Calculated properties

[PBEsol] Li7Nb12S24 (P-1): Debye characteristic temperature from elastic data = 396.4 K
[PET-OMAD-S (machine-learned potential)] Ge3Si6C (Imm2): Debye characteristic temperature from elastic data = 486.9 K
[PBEsol] tantalum disilicide (TaSi2) (Cmcm, #63): Debye characteristic temperature from elastic data = 379.3 K; vs measured: TaSi2 (P6422): Debye temperature = 552 K (from elastic constants by resonant ultrasound spectroscopy)
[SG4] barium orthostannate (Ba2SnO4) (Fddd, #70): Debye characteristic temperature from elastic data = 236.2 K
[PBEsol] CsSbH (C2/m, #12): Debye characteristic temperature from elastic data = 113.6 K
[r2SCAN] Ti3Se (Cmcm): Debye characteristic temperature from elastic data = 452.9 K
[HSE06] NaRhS2 (P-3m1): Debye characteristic temperature from elastic data = 385.5 K
[r2SCAN] V2Au (C2/m): Debye characteristic temperature from elastic data = 316.6 K
[PET-MAD-S 1.6 (machine-learned potential)] ScAuSn (P63/mmc, #194): Debye characteristic temperature from elastic data = 177.8 K
[PBEsol] PdPtSi2 (Pmc21): Debye characteristic temperature from elastic data = 368.4 K
[r2SCAN] Ta6Te (C2/c, #15): Debye characteristic temperature from elastic data = 224.5 K
[r2SCAN] Nb5Sn (Cmmm, #65): Debye characteristic temperature from elastic data = 313.9 K